hexagonal LaBr3 (P63/m), on the r2SCAN+rVV10 structure / G0W0@HSE06 / calculated E<sub>g</sub> 5.87 eV; vs observed: band gap = 5.9 eV
NaBa<sub>4</sub>CuO<sub>4</sub>(CO<sub>3</sub>)<sub>2</sub> (I-42m) / GW (G0W0@r2SCAN) / calculated E<sub>g</sub> 3.12 eV
K<sub>2</sub>LiCdF<sub>6</sub> (Fm-3m) / HSE06 / calculated E<sub>g</sub> 0.25 eV
chalcopyrite CuGaS2 (I-42d), on the r2SCAN structure / G0W0@HSE06 / calculated E<sub>g</sub> 2.51 eV; vs observed: band gap = 2.43 eV
NaV<sub>4</sub>O<sub>10</sub> (P-1) / r2SCAN+U / calculated E<sub>g</sub> 0.65 eV
CsLu7S11 (Cmce), on the r2SCAN+rVV10 structure / G0W0@r2SCAN / calculated E<sub>g</sub> 3.43 eV
Nb<sub>2</sub>MoTe<sub>4</sub>Se<sub>2</sub> (R3m) / HSE06 / calculated E<sub>g</sub> 0.13 eV
Sr<sub>4</sub>PaN<sub>4</sub> (C2/m) / HSE06 / calculated E<sub>g</sub> 1.39 eV
Ba<sub>2</sub>ZnV<sub>2</sub>O<sub>8</sub> (P2<sub>1</sub>/c), r²SCAN-relaxed geometry / G0W0@r2SCAN / calculated E<sub>g</sub> 5.72 eV
Cu3Co4O12 (Im-3) / HSE06 / calculated E<sub>g</sub> 0.60 eV
BiMgF6 (R-3) / HSE06 / calculated E<sub>g</sub> 1.33 eV
hexagonal mercury monoxide / GW (G0W0@r2SCAN) / calculated E<sub>g</sub> 2.47 eV; vs observed: HgO (Pnma): band gap = 2.21 eV (300 K)
Na<sub>3</sub>PaPu<sub>2</sub>S<sub>6</sub> (C2/m) / HSE06 / calculated E<sub>g</sub> 0.43 eV
Cu<sub>3</sub>VSeS<sub>3</sub> (R3m) / GW (G0W0@r2SCAN) / calculated E<sub>g</sub> 1.85 eV
CoAlF5 (No. 71) / HSE06 / calculated E<sub>g</sub> 5.19 eV
Cu<sub>3</sub>NiO<sub>6</sub> (Cmmm) / HSE06 / calculated E<sub>g</sub> 0.00 eV
Cu2ZnSiTe2Se2 (C2) / GW (G0W0@r2SCAN) / calculated E<sub>g</sub> 1.41 eV
lanthanum copper oxytelluride (LaCuOTe) (P4/nmm), r²SCAN-relaxed geometry / G0W0@r2SCAN, plus r2SCAN's shift by spin-orbit coupling / calculated E<sub>g</sub> 2.25 eV; vs observed: band gap = 2.31 eV (P4/nmm, 298 K, bulk)
Fe<sub>4</sub>Te<sub>3</sub>Se (Cmm2) / HSE06 / calculated E<sub>g</sub> 1.35 eV
RbK6O2 (P-1) / r2SCAN+rVV10 / calculated E<sub>g</sub> 0.00 eV
Rb<sub>3</sub>LiCu<sub>2</sub>Br<sub>8</sub> (P-3m1) / HSE06 / calculated E<sub>g</sub> 0.95 eV
stannite CuZn<sub>2</sub>GaS<sub>4</sub> / GW (G0W0@r2SCAN) / calculated E<sub>g</sub> 2.80 eV
copper germanium selenide (Cu<sub>2</sub>GeSe<sub>3</sub>) (Cc) / GW (G0W0@HSE06) / calculated E<sub>g</sub> 0.50 eV; vs observed: band gap = 0.81 eV (300 K, optical absorption edge)
CeCl2F (No. 15) / HSE06 / calculated E<sub>g</sub> 4.74 eV
Cu<sub>2</sub>CdSnTeSe<sub>3</sub> (Cm) / GW (G0W0@HSE06) / calculated E<sub>g</sub> 0.80 eV
BaFeF<sub>6</sub> (R-3m) / HSE06 / calculated E<sub>g</sub> 1.16 eV
Ag<sub>2</sub>CdSnSeS<sub>3</sub> (Cm) / GW (G0W0@r2SCAN) / calculated E<sub>g</sub> 1.29 eV
CuInTe2 (I-42d), on the r2SCAN+rVV10 structure / G0W0@HSE06 / calculated E<sub>g</sub> 1.23 eV; vs observed: band gap = 0.95 eV
Cu2FeO4 (I41/amd) / HSE06 / calculated E<sub>g</sub> 0.60 eV
kesterite copper zinc tin sulphide, r²SCAN-relaxed geometry / G0W0@r2SCAN / calculated E<sub>g</sub> 1.18 eV
La7ReCl12 (R-3) / HSE06 / calculated E<sub>g</sub> 0.60 eV
FrNpF<sub>6</sub> (R-3) / HSE06 / calculated E<sub>g</sub> 3.56 eV